[GGA-PBE] LaAlO3 (space group I4/mcm): static dielectric constant = 29.6 [experiment: LaAlO3 (phase not stated): static permittivity = 25 (approximate)]
[GGA-PBEsol] AlBNP (space group P3m1) (remark: doubtful): static dielectric constant = 10.4
[GGA-PBE] wurtzite MgO, +1.8% shear strain between [1-100] and [0001]: static dielectric constant = 6.1 [experiment: unstrained MgO (Fm-3m): static permittivity = 9.64 (295 K, from oscillator fit to reflectance, infrared reflectance)]
[PBE+D3(BJ)] Al2SeS (space group P-6m2), +2.4% biaxial strain in the (0001) plane, other dimensions held: static dielectric constant = 8.2
[GGA-PBEsol] ScTaO4 (space group P-1), +1% uniaxial strain along [100]: static dielectric constant = 20.2
[GGA-PBE] AlB2N3 (space group Cm), -1% uniaxial strain along [001]: static dielectric constant = 8.6
[GGA-PBE] Sr2MgWO6 (space group I4/m), at 5 GPa: static dielectric constant = 19.8
[GGA-PBEsol] MgZnSe2 (space group P3m1), +0.75% uniaxial strain along [0001]: static dielectric constant = 8.8
[GGA-PBE] ordered Ge0.5Si0.5O2 (space group Cmmm), +1.5% uniaxial strain along [100], other dimensions held: static dielectric constant = 14.1
[PBE+D3(BJ)] cubic CaF2: static dielectric constant = 8.1 [experiment: static permittivity = 6.8 (at 300 K, by the method of substitution, on single crystals)]
[r²SCAN] TiO2 (space group Pnma), +2.25% shear strain between [100] and [010]: static dielectric constant = 12.6 [experiment: unstrained TiO2 (phase not stated): static permittivity = 90 (ceramic, 293 K)]
[GGA-PBEsol] elpasolite Cs2LiYCl6 (space group Fm-3m), -1% uniaxial strain along [110]: static dielectric constant = 10.0